1. B7N2P5 (I-4m2): PET-OMat-S (machine-learned potential) (remark: without LO-TO splitting) highest phonon wavenumber at q = 0 (without LO–TO splitting) 892 cm^-1
2. K2PdF3Cl (Amm2, orthorhombic): SevenNet-0 (machine-learned potential) (remark: without LO-TO splitting) highest phonon wavenumber at q = 0 (without LO–TO splitting) 495 cm^-1
3. Co3Ni3In2 (R3m, rhombohedral): PET-OMat-S (machine-learned potential) (remark: without LO-TO splitting) highest phonon wavenumber at q = 0 (without LO–TO splitting) 237 cm^-1
4. BaZrN2 (R-3m, rhombohedral): PBEsol (remark: without LO-TO splitting) highest phonon wavenumber at q = 0 (without LO–TO splitting) 566 cm^-1
5. LaRhIn4Si2 (P4/mmm, tetragonal): PBEsol (remark: without LO-TO splitting) highest phonon wavenumber at q = 0 (without LO–TO splitting) 480 cm^-1
6. Sr3Hg2P4 (C2/m): LDA (remark: without LO-TO splitting) highest phonon wavenumber at q = 0 (without LO–TO splitting) 405 cm^-1
7. Sc6Ru3Pd2 (Immm, orthorhombic): HSE06 (remark: without LO-TO splitting) highest phonon wavenumber at q = 0 (without LO–TO splitting) 291 cm^-1
8. CS14 (R-3m, rhombohedral): MACE-MPA-0+D3(BJ) (machine-learned potential) (remark: without LO-TO splitting) highest phonon wavenumber at q = 0 (without LO–TO splitting) 1511 cm^-1
9. MoRu5Si4 (P4/mmm, tetragonal): SevenNet-0 (machine-learned potential) (remark: without LO-TO splitting) highest phonon wavenumber at q = 0 (without LO–TO splitting) 336 cm^-1
10. Hf3PdO (Cmcm): PBEsol (remark: without LO-TO splitting) highest phonon wavenumber at q = 0 (without LO–TO splitting) 435 cm^-1
11. Ta4P5 (I4/m, tetragonal): SevenNet-l3i5 (machine-learned potential) (remark: without LO-TO splitting) highest phonon wavenumber at q = 0 (without LO–TO splitting) 462 cm^-1
12. La2Fe2Al2C (C2/m, monoclinic): MACE-MPA-0 (machine-learned potential) (remark: doubtful: it relaxed to a cell whose proportions differ from the given one's by over 8%; without LO-TO splitting) highest phonon wavenumber at q = 0 (without LO–TO splitting) 815 cm^-1
13. K4BeAsP (R3m, rhombohedral): PBEsol (remark: without LO-TO splitting) highest phonon wavenumber at q = 0 (without LO–TO splitting) 824 cm^-1
14. EuOBr (R-3m, rhombohedral): SevenNet-l3i5 (machine-learned potential) (remark: without LO-TO splitting) highest phonon wavenumber at q = 0 (without LO–TO splitting) 379 cm^-1
15. ordered In0.625Al0.375P0.5Sb0.5 (R3m, rhombohedral): PET-OMAD-S (machine-learned potential) (remark: without LO-TO splitting) highest phonon wavenumber at q = 0 (without LO–TO splitting) 426 cm^-1
16. Pd2Cu3In2 (C2/m, monoclinic): PBEsol (remark: without LO-TO splitting) highest phonon wavenumber at q = 0 (without LO–TO splitting) 204 cm^-1
17. Mg3Cd2ZnTe6 (P3m1, trigonal): MACE-MPA-0+D3(BJ) (machine-learned potential) (remark: without LO-TO splitting) highest phonon wavenumber at q = 0 (without LO–TO splitting) 269 cm^-1
18. BiGaSO6 (P312, trigonal): PET-OMAD-S+D3(BJ) (machine-learned potential) (remark: without LO-TO splitting) highest phonon wavenumber at q = 0 (without LO–TO splitting) 742 cm^-1
19. ordered Zr1.5Ti0.5InC (P3m1, trigonal): PBEsol (remark: without LO-TO splitting) highest phonon wavenumber at q = 0 (without LO–TO splitting) 602 cm^-1
20. Ti4CoGa3 (P4/mmm, tetragonal): PET-OMat-S (machine-learned potential) (remark: without LO-TO splitting) highest phonon wavenumber at q = 0 (without LO–TO splitting) 256 cm^-1
21. Ga2Al2N3Sb (R3m, rhombohedral): PBEsol (remark: without LO-TO splitting) highest phonon wavenumber at q = 0 (without LO–TO splitting) 737 cm^-1
22. YAg4In (Cmmm): PET-OMat-S (machine-learned potential) (remark: without LO-TO splitting) highest phonon wavenumber at q = 0 (without LO–TO splitting) 214 cm^-1
23. ordered Sr0.75Ca0.25S (P4/mmm, tetragonal): PBEsol (remark: without LO-TO splitting) highest phonon wavenumber at q = 0 (without LO–TO splitting) 278 cm^-1
24. 21H-SiC (P3m1, trigonal), -3% biaxial strain in the (0001) plane: r2SCAN (remark: without LO-TO splitting) highest phonon wavenumber at q = 0 (without LO–TO splitting) 1009 cm^-1 [experiment: unstrained SiC (3-layer polytype, F-43m): highest zone-centre phonon = 795 cm⁻¹ (Raman)]
25. TiNbInC (P-3m1): PBEsol (remark: without LO-TO splitting) highest phonon wavenumber at q = 0 (without LO–TO splitting) 659 cm^-1
26. InMoIr2 (P4/mmm, tetragonal): HSE06 (remark: without LO-TO splitting) highest phonon wavenumber at q = 0 (without LO–TO splitting) 253 cm^-1
27. Ag5Cu3 (Amm2, orthorhombic): PET-OMAD-S (machine-learned potential) (remark: without LO-TO splitting) highest phonon wavenumber at q = 0 (without LO–TO splitting) 217 cm^-1
28. C8H10N2O3 (Cc, monoclinic), at 4 GPa: PET-OMat-S+D3(BJ) (machine-learned potential) (remark: without LO-TO splitting) highest phonon wavenumber at q = 0 (without LO–TO splitting) 3267 cm^-1
29. TiNbW2Ru4Co8 (I4mm, tetragonal): SevenNet-l3i5 (machine-learned potential) (remark: without LO-TO splitting) highest phonon wavenumber at q = 0 (without LO–TO splitting) 283 cm^-1
30. ordered NaSi0.75Ge0.25 (Pmm2, orthorhombic): PET-OMAD-S (machine-learned potential) (remark: without LO-TO splitting) highest phonon wavenumber at q = 0 (without LO–TO splitting) 437 cm^-1
31. Nb2WCo4Pt (Pmmm, orthorhombic): PET-OMat-S (machine-learned potential) (remark: without LO-TO splitting) highest phonon wavenumber at q = 0 (without LO–TO splitting) 228 cm^-1
32. NaCrTe2 (P-3m1, trigonal): LDA (remark: without LO-TO splitting) highest phonon wavenumber at q = 0 (without LO–TO splitting) 231 cm^-1